Simulation summary

HSE06 run on CdZn3S4 (P-43m) finished: theoretical bandgap = 2.88 eV [experimental value: Cd0.25Zn0.75S (alloy, P63mc): band gap 3.2 eV (film, optical absorption)]
r2SCAN+U run on Li4Ni3Mn3O12 (P-1) finished: ρ_calc = 4.52 g/cc, formation energy with respect to competing phases = 46 meV per atom
r2SCAN run on Sr3Ga3N5 (P-1) finished: E_form = -0.76 eV atom⁻¹
r2SCAN+U+rVV10 run on Ti2SnO6 (P-31m) finished: theoretical bandgap = 2.49 eV
r2SCAN run on TiB (titanium monoboride) (Pnma) finished: shear modulus μ = 202.1 GPa, Young's modulus = 462 GPa [experimental value: Young's modulus 371 GPa]
r2SCAN run on MnNiRhSn (F-43m), (111) face finished: γ_surf = 1.47 J/m²
HSE06 run on AgPtO2 (P2/m) finished: theoretical minimum direct band gap = 1.93 eV, theoretical energy gap including spin-orbit interaction = 1.65 eV
the RPA on formation and cohesion (on r2SCAN's orbitals) run on Si2BP (I-42d) finished: formation energy in the random phase approximation = -0.22 eV atom⁻¹, atomisation energy per atom within the random phase approximation (RPA) = 4.68 eV atom⁻¹
HSE06 run on wurtzite AlN (P63mc) finished: theoretical minimum direct band gap = 5.62 eV [experimental value: band gap 6.2 eV (wurtzite, 300 K, direct)]
r2SCAN run on WSi (P213), (100) surface finished: work function φ = 4.35 eV
the RPA on a reaction (on r2SCAN's orbitals) run on HfCuSi (Pnma) finished: energy released on reaction with solid S (RPA) = 1.93 eV per S atom
r2SCAN+rVV10 run on Ca2IrO5 (Pnma) finished: bulk modulus K = 98 GPa
r2SCAN+rVV10 run on In2Te2S (R3m), (11-20) face finished: γ_surf = 0.28 J/m²
r2SCAN run on Hf2NiAs (P2_1/m), (10-1) face, no spin finished: work function φ = 4.20 eV
vdW-DF-cx run on Te2Se (P63mc) finished: ρ_calc = 6.35 g/cc, formation energy with respect to competing phases = 43 meV per atom
r2SCAN+U run on FeTiTaO6 (P42nm), (110) surface finished: ionization potential = 7.61 eV
HSE06 run on SrCaTi2O6 (Cmcm) finished: theoretical bandgap = 3.58 eV
HSE06 run on NaLiCdO2 (P3m1) finished: theoretical minimum direct band gap = 2.44 eV
r2SCAN run on HgCd4S5 (R3m), (11-20) surface finished: γ_surf = 0.42 J/m²
r2SCAN+rVV10 run on CdSnSb2 (I-42d), (111) surface finished: γ_surf = 0.62 J/m²
r2SCAN+rVV10 run on SrYScTe4 (P2/m) finished: magnetic moment per atom = 0.00 μB/atom
r2SCAN run on Pt5Cu4 (I4/mmm) finished: bulk modulus K = 219 GPa
r2SCAN+rVV10 run on BiSiTe3 (P-31m) finished: ρ_calc = 6.12 g/cc, formation energy with respect to competing phases = -38 meV per atom, crystal binding energy relative to isolated atoms = 3.19 eV atom⁻¹
r2SCAN+DMFT at 600 K with a fixed double counting, paramagnetic run on Y3NiAlS7 (P6_3), double counting: fixed, bands: r2scan, kelvin: 600 finished: DMFT gap in the paramagnetic phase = 0.0 eV, largest PM-state long-lived site magnetic moment along one axis calculated with DMFT = 1.18 μB, largest equal-time local moment along one axis in DMFT = 1.37 μB